{"formula": "CdIn4Sb4S", "sg": "R3m", "xc": "DFT-PBEsol", "remark": "without LO-TO splitting", "top zone-centre optical mode [cm-1]": 287}
{"formula": "CSi3", "sg": "P3m1", "xc": "SevenNet-l3i5 (machine-learned potential)", "remark": "doubtful: it relaxed to a cell whose proportions differ from the given one's by over 8%; without LO-TO splitting", "top zone-centre optical mode [cm-1]": 763}
{"formula": "RbAlPH", "sg": "P6_3mc", "case": "+1.5% biaxial strain in the (0001) plane", "xc": "B3LYP+SOC", "remark": "without LO-TO splitting", "top zone-centre optical mode [cm-1]": 1679}
{"formula": "CdSbI", "sg": "P2_1/m", "xc": "r2SCAN+D3(BJ)", "remark": "without LO-TO splitting", "top zone-centre optical mode [cm-1]": 194}
{"formula": "TiSnPtSe6", "sg": "P312", "case": "at 3 GPa", "xc": "r2SCAN+rVV10", "remark": "without LO-TO splitting", "top zone-centre optical mode [cm-1]": 246}
{"formula": "Li6YLuAs4", "sg": "C2/m", "case": "+1% biaxial strain in the (100) plane", "xc": "PET-OMat-S (machine-learned potential)", "remark": "without LO-TO splitting", "top zone-centre optical mode [cm-1]": 445}
{"formula": "PbIrF6", "sg": "R-3", "xc": "DFT-r2SCAN", "remark": "without LO-TO splitting", "top zone-centre optical mode [cm-1]": 607}
{"formula": "RuCu2Ag", "sg": "F-43m", "xc": "DFT-r2SCAN", "remark": "without LO-TO splitting", "top zone-centre optical mode [cm-1]": 207}
{"formula": "InAl4P5", "sg": "R3m", "case": "+0.5% biaxial strain in the (0001) plane", "xc": "DFT-r2SCAN", "remark": "without LO-TO splitting", "top zone-centre optical mode [cm-1]": 475}
{"formula": "Ir3Zn", "sg": "P-6m2", "xc": "DFT-r2SCAN", "remark": "without LO-TO splitting", "top zone-centre optical mode [cm-1]": 238}
{"formula": "LiTaF6", "sg": "Fm-3m", "case": "on the lattice of LiVF6", "xc": "DFT-PBEsol", "remark": "without LO-TO splitting", "top zone-centre optical mode [cm-1]": 742}
{"formula": "CaZnP", "sg": "C2/m", "case": "+2% uniaxial strain along [010]", "xc": "PET-MAD-S 1.6+D3(BJ) (machine-learned potential)", "remark": "without LO-TO splitting", "top zone-centre optical mode [cm-1]": 287}
{"formula": "Ba2ZnSeO6", "sg": "Fm-3m", "case": "-1.2% biaxial strain in the (001) plane", "xc": "DFT-PBEsol", "remark": "without LO-TO splitting", "top zone-centre optical mode [cm-1]": 625}
{"formula": "LaPd5P", "sg": "P4/mmm", "xc": "PET-OMat-S (machine-learned potential)", "remark": "without LO-TO splitting", "top zone-centre optical mode [cm-1]": 275}
{"formula": "H4GeNCl3", "sg": "R3", "case": "at 2 GPa", "xc": "PBEsol+D3(BJ)", "remark": "without LO-TO splitting", "top zone-centre optical mode [cm-1]": 3265}
{"formula": "ScAl5N6", "sg": "P-4m2", "case": "-1.6% biaxial strain in the (110) plane", "xc": "DFT-r2SCAN", "remark": "without LO-TO splitting", "top zone-centre optical mode [cm-1]": 863}
{"formula": "Heusler HfRu2Sn", "sg": "Fm-3m", "xc": "optPBE-vdW", "remark": "without LO-TO splitting", "top zone-centre optical mode [cm-1]": 208}
{"formula": "V2PdSi2", "sg": "Immm", "xc": "PET-OMAD-S (machine-learned potential)", "remark": "without LO-TO splitting", "top zone-centre optical mode [cm-1]": 525}
{"formula": "CoPd7", "sg": "Fm-3m", "xc": "PET-OMat-S (machine-learned potential)", "remark": "without LO-TO splitting", "top zone-centre optical mode [cm-1]": 229}
{"formula": "Pd3TeSe5", "sg": "R3", "xc": "r2SCAN+D3(BJ)", "remark": "without LO-TO splitting", "top zone-centre optical mode [cm-1]": 221}
{"formula": "PdGe2TeS4Se", "sg": "P1", "xc": "r2SCAN+D3(BJ)", "remark": "without LO-TO splitting", "top zone-centre optical mode [cm-1]": 337}
{"formula": "Mg2HgZn2Te5", "sg": "I-4m2", "case": "at 1.5 GPa", "xc": "DFT-PBEsol", "remark": "without LO-TO splitting", "top zone-centre optical mode [cm-1]": 303}
{"formula": "BaSrPdGa", "sg": "R3m", "case": "at 2 GPa", "xc": "DFT-r2SCAN", "remark": "without LO-TO splitting", "top zone-centre optical mode [cm-1]": 190}
{"formula": "NbPt3", "sg": "Pm-3m", "case": "+0.5% biaxial strain in the (001) plane", "xc": "BEEF-vdW", "remark": "without LO-TO splitting", "top zone-centre optical mode [cm-1]": 156}
{"formula": "SC16 GaAs", "sg": "Pa-3", "case": "+3% uniaxial strain along [001]", "xc": "SevenNet-l3i5 (machine-learned potential)", "remark": "without LO-TO splitting", "top zone-centre optical mode [cm-1]": 210, "observed": "unstrained GaAs (F-43m): highest zone-centre phonon = 269.1 cm⁻¹ (polycrystal, 295 K, micro-Raman)"}
{"formula": "SiO2", "sg": "C2", "case": "-2.4% biaxial strain in the (010) plane", "xc": "SevenNet-0+D3(BJ) (machine-learned potential)", "remark": "without LO-TO splitting", "top zone-centre optical mode [cm-1]": 1176, "observed": "unstrained SiO2 (P42/mnm): highest zone-centre phonon = 966.2 cm⁻¹ (Raman)"}
{"formula": "Pb3Sn2S4Se", "sg": "R3m", "case": "-1.6% biaxial strain in the (0001) plane", "xc": "DFT-PBEsol", "remark": "without LO-TO splitting", "top zone-centre optical mode [cm-1]": 235}
{"formula": "ZrSnPtS6", "sg": "P3m1", "case": "+0.75% shear strain between [11-20] and [1-100]", "xc": "HSE06+D3(BJ)", "remark": "without LO-TO splitting", "top zone-centre optical mode [cm-1]": 384}
{"formula": "AgZn2BO4", "sg": "I-42m", "xc": "SevenNet-0 (machine-learned potential)", "remark": "without LO-TO splitting", "top zone-centre optical mode [cm-1]": 824}
{"formula": "ZnZr3N", "sg": "Pmmm", "xc": "DFT-PBEsol", "remark": "without LO-TO splitting", "top zone-centre optical mode [cm-1]": 613}
{"formula": "FrRb2Ag3P2", "sg": "R-3m", "xc": "DFT-PBEsol", "remark": "without LO-TO splitting", "top zone-centre optical mode [cm-1]": 311}
{"formula": "CuAu2InSb2", "sg": "P-4m2", "xc": "DFT-PBEsol", "remark": "without LO-TO splitting", "top zone-centre optical mode [cm-1]": 160}